compound & space group & system & method & average volume per atom [Å³/atom] & measured \\
\hline
Zr$_2$Si & P6$_3$/mmc, hexagonal & - & LDA & 18 & Zr2Si (I4/mcm): volume 19.29 Å³/atom (diffraction) \\
AlVGe & P4/nmm & - & optPBE-vdW & 16 & - \\
cubic HfSnO$_3$ & - & - & MS0 & 14 & - \\
ZnHg$_2$Cd$_2$S$_5$ & R3m, rhombohedral & - & r2SCAN+D4 & 24 & - \\
Cu$_2$PdY$_3$ & P4/mmm, tetragonal & - & HSE06 & 21 & - \\
chalcopyrite ZnSiSb$_2$ & - & -0.5% (100) biaxial strain & SevenNet-0+D3(BJ) (machine-learned potential) & 27 & - \\
Sb$_3$Ga$_2$N$_4$As & R3m, rhombohedral & - & HSE12s & 19 & - \\
TaNbNi & P4/nmm & - & HISS & 15 & - \\